{"formula": "CaMg", "sg": "Pm-3m", "xc": "DFT (PBEsol)", "cell volume per atom [Å^3/atom]": 30}
{"formula": "Ni2PtRu3", "sg": "Pmma", "xc": "HSEsol", "D(E) averaged from about 0.4 eV below to about 0.4 eV above EF [states/eV per atom]": 0.901}
{"formula": "Cd3S2Se", "sg": "P63mc", "xc": "DFT (PBEsol)", "theoretical min. direct gap [eV]": 0.682}
{"formula": "Cu2SeTe2Ti", "sg": "Cmc21", "case": "uniaxial strain ∥ [010]: -1.5%", "xc": "PET-OMat-S (machine-learned potential)", "cell volume per atom [Å^3/atom]": 21}
{"formula": "Hg6S5Se", "sg": "C222", "xc": "PET-OMat-S (machine-learned potential)", "bulk modulus [GPa]": 48}
{"formula": "Pd3SSe4Te", "sg": "P3m1", "case": "+0.5% (0001) biaxial strain", "xc": "r²SCAN+D3(BJ)", "D(E) averaged from about 0.2 eV below to about 0.2 eV above EF [states/eV per atom]": 0.417, "energy difference ΔE with respect to the unstrained lattice [meV per atom]": 0.453, "⟨σ∥⟩ (tension positive) [GPa]": 0.732}
{"formula": "K2Sn4SeS7", "sg": "P1", "xc": "hybrid DFT (HSE06)", "cell volume per atom [Å^3/atom]": 31}
{"formula": "GaGeMo3Nb3", "sg": "R3", "xc": "DFT (r2SCAN)", "bulk modulus [GPa]": 212}
{"formula": "Bi2KO6Sc", "sg": "R3", "case": "R3 ordered phase, 25% dissimilar pairs", "xc": "hybrid DFT (HSE06)", "E − E(R3 order, 100% unlike pairs) [meV per atom]": -33.87}
{"formula": "Ag5Si3", "sg": "C2/m", "xc": "DFT (r2SCAN)", "average nearest-neighbor distance at the 12-coordinate Si site [Å]": 2.974}
{"formula": "O3Sc2", "sg": "R-3", "xc": "DFT-LDA", "cell volume per atom [Å^3/atom]": 12, "measured": "O3Sc2 (Ia-3): volume 11.92 Å³/atom (diffraction)"}
{"formula": "SeSnTe", "sg": "I212121", "case": "same cell size and shape as GeSeTe", "xc": "DFT (PBEsol)", "remark": "doubtful: it relaxed to a cell whose proportions differ from the given one's by over 8%", "D(E) averaged from about 0.2 eV below to about 0.2 eV above EF [states/eV per atom]": 0.127}